Ga2Se2Te (I4_1md, #109), -3% strain applied along the [001] axis
functional: PBEsol
remark: without LO-TO splitting
highest zone-center phonon frequency: 284 cm-1

strontium oxide (SrO) (P6_3/mmc, #194), at the lattice parameters of BaO
functional: rigid-ion Morse (force field)
remark: without LO-TO splitting
highest zone-center phonon frequency: 298 cm-1
observed: unstrained SrO (Fm-3m): highest zone-centre phonon = 224.2 cm⁻¹ (TO mode)

beta-molybdenum digermanide (I4/mmm, #139), +1.5% shear, axes [001] and [100]
functional: PBEsol
remark: without LO-TO splitting
highest zone-center phonon frequency: 265 cm-1

K2ThCu2S4 (C2/m)
functional: r2SCAN
remark: without LO-TO splitting
highest zone-center phonon frequency: 310 cm-1

VIr3 (Pm-3m)
functional: HSE12+SOC
remark: without LO-TO splitting
highest zone-center phonon frequency: 199 cm-1

Ta2TiVN4 (P4mm)
functional: MACE-MPA-0 (machine-learned potential)
remark: without LO-TO splitting
highest zone-center phonon frequency: 602 cm-1

scandium monosilicide (ScSi) (Cmcm, #63), at the lattice parameters of YSi
functional: PBEsol
remark: without LO-TO splitting
highest zone-center phonon frequency: 302 cm-1

Cs3SO4H (P-43m, #215)
functional: HSE06
remark: without LO-TO splitting
highest zone-center phonon frequency: 1104 cm-1

potassium phosphide (K3P) (P6_3/mmc, #194), biaxial ε∥ = +3.6%, (0001) plane
functional: PBEsol
remark: without LO-TO splitting
highest zone-center phonon frequency: 180 cm-1

fluorite-type SrCl2 (Fm-3m), -2.4% uniaxial strain along [110], other dimensions held
functional: r2SCAN+D3(BJ)
remark: without LO-TO splitting
highest zone-center phonon frequency: 199 cm-1

CuPt (Pm-3m, #221)
functional: HSE06
remark: without LO-TO splitting
highest zone-center phonon frequency: 212 cm-1

SnGeSb2Se5 (R3m, #160)
functional: rVV10
remark: without LO-TO splitting
highest zone-center phonon frequency: 192 cm-1

Pd3Se2 (R32), at 10 GPa
functional: r2SCAN
remark: without LO-TO splitting
highest zone-center phonon frequency: 253 cm-1

zinc-blende magnesium selenide (F-43m, #216), +2.25% biaxial (111) strain at constant perpendicular cell length
functional: HSE06
remark: without LO-TO splitting
highest zone-center phonon frequency: 256 cm-1

Cu5Pd3 (Cmmm, #65), +1.6% strain applied along the [001] axis
functional: PBEsol
remark: without LO-TO splitting
highest zone-center phonon frequency: 250 cm-1

Al2In2N2PAs (Pmm2), +2% biaxial strain in the (100) plane
functional: PBEsol
remark: without LO-TO splitting
highest zone-center phonon frequency: 545 cm-1